First-principles data

WSeS in C2/m, sheet, 3 layers | r2SCAN+D3(BJ) | mean distance to the nearest neighbour 2.443 Å | height between the outermost atoms 16.31 Å | mean spacing of the layers 6.441 Å
orthorhombic AuCa3 (010) in Pnma, 9.7 Å film | r²SCAN | mean distance to the nearest neighbour 3.007 Å | distance between the film's outermost nuclei 8.304 Å | shortest distance between two atoms 3.004 Å
Bi6Te6SeS2, two-dimensional crystal | HSE | ionization energy 5.89 eV
monoclinic Cu3Co in C2/c | r²SCAN | density of states within about 0.2 eV of the Fermi level 0.457 states/eV per atom | spin polarisation near the Fermi level -36.04 % | largest spin moment on one atom 1.873 μB
fcc Al (111), 9.3 Å film | GGA-PBEsol | work function 4.09 eV; vs expt.: work function 4.24 eV (fcc, (111) face)
trigonal Cd2AsCl (11-20) in P3m1, 4.5 Å film | GGA-PBE | mean distance to the nearest neighbour 2.555 Å | distance between the film's outermost nuclei 3.340 Å | shortest distance between two atoms 2.528 Å
ZnSO4 in I-4, (100) surface, 5.0 Å film | HSE06@PBE | theoretical band gap 6.14 eV
fluorite-type Al2Pt | r²SCAN | density of states within about 0.2 eV of the Fermi level 0.379 states/eV per atom | mean Fermi velocity 10.32 10⁵ m/s
orthorhombic Co2TaTiSi2 (100) in Pmn2_1, 5.5 Å film | GGA-PBE | theoretical band gap 0.00 eV
half-Heusler LiInSn in F-43m, (110) surface, 11.8 Å film | GGA-PBE (remark: doubtful: it includes the strain energy of another functional's geometry) | surface energy 0.51 J/m2
trigonal W3Nb2C2N3 in P3m1 | MS2 (remark: doubtful: it includes the strain energy of another functional's geometry) | formation energy -0.46 eV/atom
FeW3 in Fm-3m | GGA-PBEsol | bulk modulus 288 GPa
hexagonal GeSiCSn in P6_3mc, Al_Ge defect, 1 in 8 | r²SCAN | substitution energy 0.74 eV
WMoO6 in P4mm, neutral W vacancy, 32-atom cell, from the pure elements | r²SCAN (remark: doubtful: it includes the strain energy of another functional's geometry) | formation energy 18.36 eV
orthorhombic CdNa2SiO4 in Pmm2 | GGA-PBEsol | volume 10.9 Å³/atom
rhombohedral Si2CGe in R3m, P_C defect, 1 in 7 | PET-MAD-S 1.6 (machine-learned potential) | substitution energy -0.97 eV